compound  space group  system  functional  remark  result  observed
monoclinic NaCuMnSe2  #8  -  DFT-r2SCAN  -  lattice constant a 7.085 Å; lattice constant b 4.093 Å; lattice constant c 7.145 Å; density 4.799 g/cm³; mean distance to the nearest neighbour 2.579 Å; β of the conventional cell 90.05 °  -
HgPb3Se2Te2  Cmmm  +2.4% biaxial strain in the (010) plane  DFT-PBEsol  -  mean in-plane stress, positive in tension 2.645 GPa  -
triclinic NaInAs  #2  -  DFT-PBEsol  -  density of states within about 0.2 eV of the Fermi level 0.100 states/eV per atom  -
orthorhombic AlB3N2P2  #25  -  DFT-HSE06  -  density of states within about 0.2 eV of the Fermi level 0.104 states/eV per atom  -
monoclinic ordered ZrSe0.5S0.5  #15  -  GFN1-xTB (tight binding)  -  density of states within about 0.4 eV of the Fermi level 3.717 states/eV per atom  -
cubic TiFe4Ir  #216  ↑↑↓↓  DFT-PBEsol  -  net moment 0.00 μB/atom  -
monoclinic Nb2Sn3Te10  #12  -  r2SCAN+D3(BJ)  -  volume 30.6 Å³/atom  -
cubic MnCo7  #225  -0.5% equibiaxial strain in (110)  DFT-PBEsol  -  density 9.304 g/cm³; mean distance to the nearest neighbour 2.446 Å; shortest distance from Mn to its first shell of neighbours 2.446 Å; longest distance from Mn to its first shell of neighbours 2.465 Å; strain normal to the (110) plane 0.250 %  -
tetragonal Mn3Ag2  #139  -  DFT-PBEsol  doubtful; without LO-TO splitting  top optical phonon 230 cm-1  -
orthorhombic MnTe2  #64  -0.8% equibiaxial strain in (001)  r2SCAN+rVV10  -  density of states within about 0.2 eV of the Fermi level 0.431 states/eV per atom; spin polarisation near the Fermi level 63.14 %; largest spin moment on one atom 3.644 μB; energy relative to the unstrained cell 0.863 meV/atom; mean in-plane stress, positive in tension -0.528 GPa  unstrained MnTe2 (Pa-3): ordered moment 4.28 μB (for Mn, at 4 K)
hexagonal WTiS4  #187  -  GFN1-xTB (tight binding)  doubtful: it relaxed to a cell whose proportions differ from the given one's by over 8%  volume 16.9 Å³/atom  -
6R-TaSe2  #160  3 GPa  HSE06+D3(BJ)  -  volume 19.3 Å³/atom  TaSe2 (P63/mmc) at ambient pressure: volume 21.58 Å³/atom (diffraction)
In2B2PAs3  Cm  +1.5% biaxial strain in the (010) plane  DFT-r2SCAN  -  lattice constant a 13.94 Å; lattice constant b 3.724 Å; lattice constant c 6.856 Å; density 5.231 g/cm³; mean distance to the nearest neighbour 2.229 Å; shortest distance from In to its first shell of neighbours 2.521 Å  -
trigonal BaCrV2O8  #164  -  PET-OMat-S (machine-learned potential)  without LO-TO splitting  top optical phonon 988 cm-1  -
Au5Ga3  P4/mmm  -  r2SCAN+SOC  -  density of states within about 0.2 eV of the Fermi level 0.306 states/eV per atom  -
LuVNO  P4/mmm  -  TASK  -  net moment 0.00 μB/atom  -
cubic AgBGe4N4  #215  -  DFT-r2SCAN  -  hole mass (harmonic mean over directions) 1.024 m_e  -
Na2BePbP2  P3m1  -2% biaxial strain in the (0001) plane  B1WC  -  volume 20.8 Å³/atom  -
cubic Cs2InCrCl6  #225  in the Cs2InCrBr6 lattice  DFT-r2SCAN  -  net moment 0.30 μB/atom  -
hexagonal Nb2VMn3  #194  parallel spin configuration  rVV10  -  calculated band gap 0.00 eV  -
tetragonal WCoNi2Al4  #123  -  WC  -  density of states within about 0.2 eV of the Fermi level 0.602 states/eV per atom; spin polarisation near the Fermi level -19.98 %; largest spin moment on one atom 0.707 μB  -
triclinic InB3SbAs3  #1  -  DFT-r2SCAN  -  calculated band gap 0.00 eV  -
tetragonal KLaZr2O6  #123  -  DFT-r2SCAN  -  shear modulus (Hill average) 89.47 GPa; Young's modulus (Hill average) 228.2 GPa; elastic constant C11 314.4 GPa; elastic constant C12 72.41 GPa; elastic constant C13 101.7 GPa  -
tetragonal In2S2Se  #109  -  PET-OMat-S (machine-learned potential)  -  elastic constant C44 0.97 GPa; Poisson's ratio (Hill average) 0.398  -
rhombohedral K5AuP2  #166  -  DFT-PBEsol  -  elastic constant C33 56.07 GPa; elastic constant C44 4.88 GPa; Poisson's ratio (Hill average) 0.318; longitudinal speed of sound in a polycrystal 3.262 km/s; transverse speed of sound in a polycrystal 1.687 km/s; elastic Debye temperature 182.1 K  -
monoclinic SnGe5SeTe5  #8  -  TASK  -  calculated smallest direct gap 0.908 eV  -
HfTiTe4  P2/m  -  rVV10  -  volume 29.7 Å³/atom  -
rhombohedral BaCdSeTe  #160  -  DFT-r2SCAN  -  energy of formation -1.30 eV/atom  -
cubic Cu6SnMoS8  #216  strained +1.8% in shear between [110] and [001]  DFT (LDA)  -  hole mass (harmonic mean over directions) 0.491 m_e  -
trigonal LaSnSbO6  #163  -  DFT-PBEsol  -  mean electron mass 0.45 m_e  -
Rb2GeBr3Cl2I  Cm  Cm order with 60% unlike pairs  DFT-PBEsol  -  lattice constant a 10.23 Å; lattice constant b 10.83 Å; lattice constant c 7.255 Å; density 3.941 g/cm³; mean distance to the nearest neighbour 2.674 Å  -
monoclinic ordered Cd0.125Hg0.125Zn0.75Te  #8  -3% uniaxial strain parallel to [010]  Stillinger-Weber (force field)  -  volume 29.3 Å³/atom  -